Computed values

formula	space group	case	experiment	method	remark	cell volume per atom [Å³/atom]
langasite-type Ga<sub>5</sub>La<sub>3</sub>O<sub>14</sub>Sn	-	(0001) in-plane biaxial strain of -2%	unstrained Ga5La3O14Sn (P321): volume = 13.19 Å³/atom (diffraction)	HSE06 hybrid DFT	-	13.0
CsCl-type RuV	-	under 12 GPa pressure	RuV (Pm-3m) at ambient pressure: volume = 13.50 Å³/atom (diffraction)	r2SCAN meta-GGA	-	12.8
Co<sub>4</sub>Ta<sub>5</sub>W	No. 123	-	-	r2SCAN+rVV10	doubtful: a missing or small moment may come from starting with too little spin, or none	14.4
Au<sub>3</sub>In<sub>2</sub>Ni<sub>4</sub>	No. 12	-	-	DFT (PBEsol)	-	14.6
Ta<sub>2</sub>W<sub>3</sub>	No. 166	[0001] axis strained uniaxially by -3%	-	vdW-DF-cx	-	16.3
MoReS<sub>4</sub>	No. 164	-	-	r2SCAN+D3(BJ)	-	17.8
LiNbPt<sub>2</sub>	No. 123	(001) in-plane biaxial strain of +1%	-	SevenNet-0 (machine-learned potential)	-	15.5
D022 Al<sub>3</sub>V	-	-	-	r2SCAN+rVV10	-	14.4
Cu3Au-type Pt<sub>3</sub>Ti	-	[110] axis strained uniaxially by -2%	unstrained Pt3Ti (Pm-3m): volume = 14.80 Å³/atom (diffraction)	MEAM (force field)	-	15.2
Cu2TiSe2Te	Imm2	+3% biaxial strain in the (001) plane	-	r2SCAN meta-GGA	-	23.9
Ru<sub>10</sub>TaTi	No. 47	-	-	r2SCAN meta-GGA	-	14.2
Ge<sub>5</sub>Si<sub>2</sub>	No. 160	under 1.5 GPa pressure	-	Tersoff (force field)	-	21.5
Co<sub>4</sub>Ir<sub>2</sub>TaV<sub>3</sub>	No. 65	-	-	r2SCAN meta-GGA	-	12.5
CIn<sub>4</sub>SSe	No. 74	-	-	r2SCAN meta-GGA	-	23.9
MgBeZn3Se5	Imm2	-	-	HSE06 hybrid DFT	-	22.4
GeHf<sub>2</sub>O<sub>8</sub>Zr	No. 6	-	-	r2SCAN meta-GGA	-	19.2
LiMnSb	No. 129	-	-	MACE-MPA-0 (machine-learned potential)	not the ground state	21.8
CaCoSb<sub>2</sub>	No. 129	under 8 GPa pressure	-	r2SCAN meta-GGA	-	20.8
CoGeNi<sub>3</sub>Si<sub>3</sub>	No. 146	(0001) in-plane biaxial strain of +1.5%	-	SevenNet-l3i5 (machine-learned potential)	-	11.9
Cs2NaRhF6	Fm-3m	-	-	PET-MAD-S 1.6 (machine-learned potential)	-	16.6
In<sub>3</sub>Rh<sub>2</sub>Ti<sub>3</sub>	No. 189	-	-	SevenNet-0 (machine-learned potential)	-	18.0
C<sub>14</sub>H<sub>12</sub>N<sub>2</sub>O<sub>4</sub>	No. 2	-	volume = 9.71 Å³/atom (173 K, diffraction)	r2SCAN+D3(BJ)	-	9.2
Ni2GaSnAl	Cm	-	-	DFT (PBEsol)	-	14.8
Ga<sub>4</sub>Mn	No. 229	(110) in-plane biaxial strain of +1%	-	DFT (PBEsol)	not the ground state	17.0
GeN<sub>8</sub>Si<sub>5</sub>	No. 9	-	-	DFT (PBEsol)	-	10.8
Bi<sub>2</sub>CaS<sub>4</sub>	No. 166	-	-	r2SCAN+D3(BJ)	-	25.3
IrMo<sub>3</sub>Ta<sub>4</sub>	No. 47	-	-	DFT (PBEsol)	-	16.2
ZnPd2In	P63/mmc	-	-	PET-OMat-S (machine-learned potential)	-	18.0
Pd<sub>2</sub>SbZr	No. 194	-	-	PET-OMat-S (machine-learned potential)	-	19.0
AuSr<sub>2</sub>Zn	No. 11	(001) in-plane biaxial strain of -0.75%	-	PET-MAD-S 1.6 (machine-learned potential)	-	29.9
2H delafossite CuO<sub>2</sub>Y	-	(10-10) in-plane biaxial strain of +1.2%	-	DFT (PBEsol)	-	15.2
AgHgF5	Immm	-	-	DFT (PBEsol)	-	16.4